Calculated properties

Compound  Symmetry  Theory  Remark  Result  measured
EuAg7TiV7O8F32  P1  r²SCAN  the magnetic order is undecided  maximum on-site magnetic moment 6.28 μB; saturation magnetisation μ_0M_s 0.11 T; energy by which FM order is favored over the best competing order 0.0 meV per magnetic atom  -
tantalum pentoxide  Pmmn  HSE06  -  computed minimum direct band gap 4.40 eV; computed band gap with SOC 3.76 eV  Ta2O5 (Amm2): band gap 4.0 eV (powder, diffuse reflectance)
CdIn10SnTe12Se6  P1  HSE06  -  computed bandgap energy 1.16 eV  -
Na₇O₆P  Pna2₁  GGA-PBEsol  -  net magnetization 0.00 Bohr magnetons per atom  -
GdPaHf6O16  P1  HSE06  -  computed bandgap energy 4.92 eV  -
ordered In₀.₅Al₀.₅N  Cm  r²SCAN+rVV10  -  B0 175 GPa  -
Cd₄B₆O₁₃  I4̄3m  a calculation of effective masses (r²SCAN on HSE06's structure, without spin-orbit coupling)  -  vertical energy spacing from the valence band edge to the next band below 0.19 eV  -
intermetallic Pd₄Ag₃Hg  Amm2  r²SCAN  -  computed bandgap energy 0.00 eV  -